At the DFT (PBEsol) level, Hg5S3Se2 (space group R3m, no. 160) shows a volume of 26.9 Å³ per atom.
According to PET-OMat-S (machine-learned potential), InAs2AlN4 (space group P-4m2, no. 115) has a volume of 13.9 Å³ per atom.
At the DFT (PBE) level, AgCu2Al (space group F-43m) shows a volume of 14.2 Å³ per atom.
At the DFT (PBEsol) level, Ag3Cu3Sn2 (space group Pmm2) (-1.5% biaxial strain in the (001) plane) shows a volume of 16.0 Å³ per atom.
At the PBEsol+D3 level, AuGaCl4 (space group C2/m, no. 12) shows a volume of 21.5 Å³ per atom.
In the lab, unstrained LaAlO3 (Pm-3m) shows a volume of 11.08 Å³/atom (diffraction). According to PBE+D3(BJ), cubic LaAlO3 (space group Pm-3m, no. 221) (+3% uniaxial strain along [110]) has a volume of 11.1 Å³ per atom.
At the DFT (PBEsol) level, LuTa3O9 (space group P2_1/m, no. 11) shows a volume of 12.1 Å³ per atom.
According to DFT (PBE), W4GaS8 (space group F-43m, no. 216) (+0.75% biaxial strain in the (001) plane) has a volume of 18.3 Å³ per atom.